Simulation summary

Task: estimate the GGA-PBE result for the (100) surface plane of In₃Ga₂P₅ in I-4m2, no. 119 (4.1 Å slab).
Answer: average nearest-neighbour interatomic distance 2.415 Å, slab thickness between the outermost nuclei 3.071 Å and shortest interatomic distance 2.303 Å

Task: estimate the SevenNet-0+D3(BJ) (machine-learned potential) result for a neutral Ge vacancy in alpha-quartz GeO2 in P3221 (27-atom cell, Ge-rich).
Answer: ΔE_f 11.81 eV

In the lab, undoped AlN (wurtzite, P63mc) shows a band gap of 6.2 eV (300 K, direct).
Task: estimate the GGA-PBE result for a neutral vacancy on the Al sublattice (V_{Al}) in wurtzite AlN (calculated in a cell of 36 atoms).
Answer: calculated widest band gap in the vicinity of the Fermi level 3.096 eV and calculated HOMO-LUMO energy gap ΔE_HL 0.349 eV

Task: estimate the r2SCAN meta-GGA result for neutral interstitial Cu (Cuᵢ) in CuP₂ in P2₁/c, no. 14 (calculated in a cell of 24 atoms).
Answer: maximum displacement of a host atom from its unrelaxed position 0.747 Å

Task: estimate the PBE0 result for Bi4O4TeSe in Cmmm.
Answer: calculated energy band gap 1.29 eV

Task: estimate the GGA-PBE result for IrPd₂NiGe₂ in P-4m2, no. 115.
Answer: lattice parameter a 3.729 Å, length of lattice vector c 6.435 Å, calculated density 11.30 g/cm³, average nearest-neighbour interatomic distance 2.455 Å and shortest interatomic distance 2.454 Å

Task: estimate the AM05 result for Hf₂CN in R-3m, no. 166.
Answer: average DOS within approximately ±0.4 eV of the Fermi level 0.231 states/eV per atom

Q: What does GGA-PBEsol give for the (100) surface plane of Pt₂GeSi in Pmn2₁, no. 31 (5.4 Å slab)?
A: The average nearest-neighbour interatomic distance is 2.406 Å, the slab thickness between the outermost nuclei is 3.785 Å and the shortest interatomic distance is 2.365 Å.

Q: What does GGA-PBEsol give for a neutral vacancy on the C sublattice (V_{C}) in Si₂COS in Cc, no. 9 (30-atom supercell, referenced to the pure elements)?
A: The ΔE_f is 1.61 eV.

Q: What does GGA-PBE give for CsScBrCl₂ in P4/mmm, no. 123?
A: The bulk elastic modulus is 31 GPa.

Q: What does optB88-vdW give for InSbTe₃ in R3m, no. 160 (remark: doubtful: it includes the strain energy of another functional's geometry)?
A: The formation enthalpy is -0.17 eV per atom.

Q: What does GGA-PBEsol give for a neutral vacancy on the Sc sublattice (V_{Sc}) in rocksalt ScAs (calculated in a cell of 32 atoms)?
A: The average displacement of first-nearest-neighbor atoms away from the defect site is -0.021 Å and the maximum displacement of a host atom from its unrelaxed position is 0.026 Å.

Q: What does GGA-PBE give for TiMoN₂ in P-3m1, no. 164?
A: The mean Fermi velocity ⟨v_F⟩ is 3.685 10⁵ m/s.

Q: What does r2SCAN meta-GGA give for a film with its surfaces parallel to the (101) planes of BaMn₂P₂ (t ≈ 11 Å, outermost P atoms replaced with As)?
A: The average DOS within approximately ±0.2 eV of the Fermi level is 0.501 states/eV per atom, the spin polarization near E_F is -6.36 % and the highest spin moment of any atom is 3.123 Bohr magnetons.

Q: What does DFT-LDA give for a sheet of TiS2 in P-3m1 (1 layer)?
A: The work function Φ is 5.99 eV.

Q: What does r2SCAN meta-GGA give for Ge₂Sb₂Te₅ in Cm, no. 8?
A: The lattice parameter a is 13.54 Å, the length of lattice vector b is 6.090 Å and the length of lattice vector c is 9.571 Å.

Task: estimate the GGA-PBEsol result for the (100) surface plane of TiIrO₄ in Cmmm, no. 65 (9.6 Å slab).
Answer: average nearest-neighbour interatomic distance 1.922 Å, slab thickness between the outermost nuclei 8.791 Å and shortest interatomic distance 1.845 Å

Task: estimate the PBE+D3(BJ) result for an isolated sheet of PbGeAs₂ in Cm, no. 8 (2-layer).
Answer: cleaving energy 0.68 J m⁻²

Task: estimate the r2SCAN meta-GGA result for HfSnS₃O in Cm, no. 8.
Answer: formation enthalpy -1.41 eV per atom

Task: estimate the r2SCAN meta-GGA result for the (11-20) surface plane of TiP-type ZrAs in P6₃/mmc, no. 194 (9.5 Å slab).
Answer: work function Φ 3.89 eV

Task: estimate the GGA-PBE result for a neutral vacancy on the As sublattice (V_{As}) in WMoP₃As in Cm, no. 8 (36-atom supercell, referenced to the pure elements).
Answer: ΔE_f 1.35 eV

When InP (F-43m) is measured, the volume is 25.03 Å³/atom (diffraction).
Task: estimate the GGA-PBEsol result for zincblende InP.
Answer: atomic volume 25.4 A^3/atom

Q: What does r2SCAN meta-GGA give for the (11-20) surface plane of gamma-MoC in P-6m2, no. 187 (10.1 Å slab)?
A: The average DOS within approximately ±0.2 eV of the Fermi level is 0.397 states/eV per atom.

When Mo0.5W0.5Se2 (monolayer, P63/mmc) is measured, the optical gap is 1.65 eV (monolayer, 12 K, photoluminescence).
Task: estimate the HSE06@PBE result for an isolated sheet of WMoSe₄ in Pmma, no. 51 (2-layer).
Answer: calculated energy band gap 1.68 eV

Task: estimate the DFT-LDA result for TaTi₃Si₃Ge in Pmm2, no. 25 (at a (001) biaxial strain of -1.2%, indices referred to the ordered structure's axes).
Answer: average DOS within approximately ±0.4 eV of the Fermi level 0.586 states/eV per atom

Q: What does PW91 give for the (110) surface of B33 ZrNi in Cmcm (6.3 Å film)?
A: The average DOS within approximately ±0.2 eV of the Fermi level is 0.938 states/eV per atom.

Q: What does r2SCAN meta-GGA give for N substituting for C in hexagonal WC in P-6m2 (1 in 18)?
A: The average DOS within approximately ±0.4 eV of the Fermi level is 0.108 states/eV per atom.

Task: estimate the DFT-LDA result for SnGeSi₂O₈ in C2, no. 5.
Answer: electron band mass 0.52 m_0

Task: estimate the GGA-PBE result for a Nb atom occupying a Hf lattice site (Nb_{Hf}) in HfTiSi₄ in F222, no. 22 (1 out of 6).
Answer: average DOS within approximately ±0.4 eV of the Fermi level 0.328 states/eV per atom

Experiment gives Pt (Fm-3m) a volume of 15.09 Å³/atom (diffraction).
Task: estimate the r2SCAN meta-GGA result for fcc Pt.
Answer: atomic volume 15.3 A^3/atom

Task: estimate the GGA-PBE result for the (11-20) surface of Ga2Al3As5 in R3m (6.1 Å film).
Answer: average nearest-neighbour interatomic distance 2.471 Å, slab thickness between the outermost nuclei 4.559 Å and shortest interatomic distance 2.448 Å

Q: What does GGA-PBEsol give for a neutral vacancy on the N sublattice (V_{N}) in Ca₂ZnN₂ in I4/mmm, no. 139 (calculated in a cell of 25 atoms)?
A: The average displacement of first-nearest-neighbor atoms away from the defect site is -0.021 Å and the maximum displacement of a host atom from its unrelaxed position is 0.164 Å.